compound; space group; case; expt.; functional; remark; result
TiSi; Cmmm, no. 65; -; -; GGA-PBEsol; -; atomic volume 14.1 Å^3/atom
WHfO4; Pmn21, no. 31; (100)-oriented surface, 9.1 Å film; -; GGA-PBE; -; electron work function 2.86 eV
Mo2WO9; P-3m1; -; -; MACE-MPA-0 (machine-learned potential); doubtful: the cell and its end members may not have kept one structure; mixing energy relative to WO3 and MoO3 in the Pm-3m structure 0.260 meV/atom
YScInN3; C2/m; -; -; GGA-PBEsol; -; "frequency of the lowest Γ-point optical mode (negative values denote imaginary frequencies) 119.6 cm^-1; mean high-frequency relative permittivity 9.494; long-wavelength refractive index n∞ averaged over polarisation directions 3.081"
monoclinic NiWO4; -; (001)-oriented surface, 7.3 Å film; -; GGA-PBEsol; not the ground state; magnetic moment per atom 0.33 μ_B/atom
W2S3Se; P3m1, no. 156; neutral O interstitial defect, 24-atom cell, from the pure elements; -; r²SCAN; doubtful: it includes the strain energy of another functional's geometry; ΔEf 0.97 eV
PbCaO2; Pmma; (100) surface, 7.4 Å film; -; RPBE+D3; -; ionization potential 3.08 eV
HfTiO4; Pc; (010) surface, 9.8 Å film; -; LDA; -; γ_surf 1.29 J/m^2
Al2O3; R-3, no. 148; substitutional Ge on the Al site (site 1 of 3), 25% Ge; -; r2SCAN+D3(BJ); -; "total spin moment per cell 0.991 Bohr magnetons; maximum local spin moment 0.291 Bohr magnetons"
SnGe5Si2; R3m, no. 160; neutral Si antisite on the Ge site (site 4 of 5), 32-atom cell, from the pure elements; -; TPSS; doubtful: it includes the strain energy of another functional's geometry; ΔEf 0.11 eV
Ga2Al2As3Bi; Pm; P substituting for As (site 2 of 3), 1 in 12; -; GGA-PBE; -; "unit cell dimension a 7.238 Å; lattice parameter b 4.162 Å; unit-cell parameter c 7.254 Å; average distance from the dopant site to its 4 nearest neighbors 2.448 Å; ΔV_atom/V_atom -0.803 %"
MnSb2F12; P-1; sheet, 2 layers; -; LDA; -; ionization potential 8.46 eV
MAX-phase Ti2GaC; -; neutral Ti antisite on the Ga site, 32-atom cell, from the pure elements; -; vdW-DF-cx; doubtful: it includes the strain energy of another functional's geometry; ΔEf 1.61 eV
diamond (C); -; -; volume = 5.67 Å³/atom (diffraction); LDA; -; atomic volume 5.5 Å^3/atom
InGaSe2; P63mc, no. 186; -; -; PET-MAD-S 1.6+D3(BJ) (machine-learned potential); -; elastic stiffness c44 8.74 GPa
Nb3CN2; Immm, no. 71; (010)-oriented surface, 8.9 Å film; -; GGA-PBE; -; electron work function 3.29 eV